Calculated properties

* TiCo2Bi in No. 225: DFT (PBE) density 10.29 g/cm³, mean distance to the nearest neighbour 2.698 Å, lattice constant a 6.231 Å, mean distance from the Bi site to its 8 nearest neighbours 2.698 Å
* CsCl in No. 216: DFT (PBEsol) energy relative to the rocksalt structure 100.4 meV/atom
* ordered Cs0.5Li1.5S in No. 164, +2% biaxial strain in (0001), no Poisson relaxation: DFT (r2SCAN) mean distance to the nearest neighbour 2.513 Å, shortest distance from S to its first shell of neighbours 2.231 Å, longest distance from S to its first shell of neighbours 2.231 Å
* Y2Zn17 in R-3m: DFT (PBEsol) density of states within about 0.4 eV of the Fermi level 0.231 states/eV per atom
* CoFe3B4 in No. 6, ε_biax = -1.2% in the (010) plane: DFT (PBE) longest distance from B to its first shell of neighbours 1.816 Å, strain normal to the (010) plane 1.252 %
* Mg2HgZnO4 in No. 38: MACE-MPA-0 (machine-learned potential) volume 14.3 Å³ per atom
* 2H-SnS2 in P-3m1, +2% biaxial strain in the (0001) plane: PBEsol+D3 energy relative to the unstrained cell 7.568 meV/atom, mean in-plane stress, positive in tension 2.808 GPa
* Ga3Al3N2As4 in No. 156: DFT (PBEsol) computed band gap 0.00 eV
* ordered Al0.5Ga1.5O3 in No. 146, +2% biaxial strain in (0001), no Poisson relaxation: HSE06@PBE computed smallest direct gap 4.283 eV [experiment: Al0.5Ga1.5O3 (alloy, monoclinic beta, C2/m): band gap = 5.15 eV (film, XPS energy loss onset)]
* SiO2 in P6222, +1.5% biaxial strain in the (10-10) plane, other dimensions held: MACE-MPA-0 (machine-learned potential) energy relative to the unstrained cell 6.186 meV/atom, mean in-plane stress, positive in tension 4.608 GPa
* InSb in R-3m, at 2 GPa: DFT (PBEsol) density of states within about 0.2 eV of the Fermi level 0.550 states/eV per atom, mean Fermi velocity 12.35 10⁵ m/s
* WC-type VN: RPBE (remark: doubtful) density of states within about 0.2 eV of the Fermi level 0.155 states/eV per atom
* face-centered cubic Ta: DFT (PBE) density of states within about 0.2 eV of the Fermi level 1.232 states/eV per atom, mean Fermi velocity 5.499 10⁵ m/s
* rock-salt ScN in No. 225: TPSS volume 11.5 Å³ per atom [experiment: volume = 10.94 Å³/atom (diffraction)]
* ordered Ge0.5Si0.5O2 in No. 1, C2-ordered, unlike-pair fraction 25%: PET-OMat-S (machine-learned potential) energy relative to the P21 order -20.34 meV/atom
* Ge5C7 in P3m1: DFT (LDA) density of states within about 0.4 eV of the Fermi level 0.148 states/eV per atom
* ordered In0.625Al0.375N in No. 12, +1% biaxial strain in (010), no Poisson relaxation: SCAN hole mass (harmonic mean over directions) 0.690 m_e
* wurtzite BP in No. 186, +1% biaxial strain in (0001), no Poisson relaxation: SCAN hole mass (harmonic mean over directions) 0.353 m_e, energy relative to the unstrained cell 3.444 meV/atom, mean in-plane stress, positive in tension 4.770 GPa
* CoPt2RuSi4 in Pm, at 3 GPa: DFT (r2SCAN) lattice constant a 5.411 Å, lattice constant b 3.294 Å, lattice constant c 6.107 Å, density 10.11 g/cm³, mean distance to the nearest neighbour 2.340 Å, shortest distance from Si to its first shell of neighbours 2.282 Å
* HfTi2Nb2N5 in No. 160, under uniaxial strain of -2% in the [0001] direction: DFT (PBE) (remark: doubtful) density of states within about 0.2 eV of the Fermi level 0.400 states/eV per atom
* Ga7AlP3As5 in Pm, -2% biaxial strain in the (001) plane: DFT (PBEsol) (remark: doubtful) mean electron mass 0.21 electron masses
* Mo2CuNiAl8 in No. 123: DFT (r2SCAN) volume 17.3 Å³ per atom
* SnSi2 in I4/mmm, -2.25% biaxial strain in the (110) plane: DFT (PBEsol) (remark: doubtful) energy relative to the unstrained cell 10.78 meV/atom
* RuIr2Ni in No. 156: DFT (PBEsol) density 17.19 g/cm³, mean distance to the nearest neighbour 2.565 Å, lattice constant a 2.689 Å, lattice constant c 8.394 Å, mean distance from the Ir site to its 12 nearest neighbours 2.673 Å
* TiTaGe2 in No. 25: DFT (PBEsol) energy of formation -0.36 eV per atom
* Rb6ClBr5 in C2/m, +0.5% biaxial strain in the (100) plane: DFT (r2SCAN) volume 34.7 Å³ per atom
* Co2PtNi2 in No. 160, ε_biax = +3.6% in the (11-20) plane: DFT (PBEsol) strain normal to the (11-20) plane -1.936 %
* LiMgMnF6 in No. 15: DFT (r2SCAN) net moment 0.45 μB per atom
* PbCd3Se2Te2 in No. 6: DFT (LDA) energy of formation -0.36 eV per atom
* ordered MoS0.75Se1.25 in No. 6, under uniaxial strain of +0.5% in the [100] direction: HSE06@PBE computed band gap 1.18 eV
* AlGaO3 in Cm: DFT (PBEsol) (remark: doubtful) hole mass (harmonic mean over directions) 2.987 m_e
* Hf3Zr2CN4 in No. 71, ε_biax = +3.6% in the (001) plane: DFT (PBEsol) volume 12.3 Å³ per atom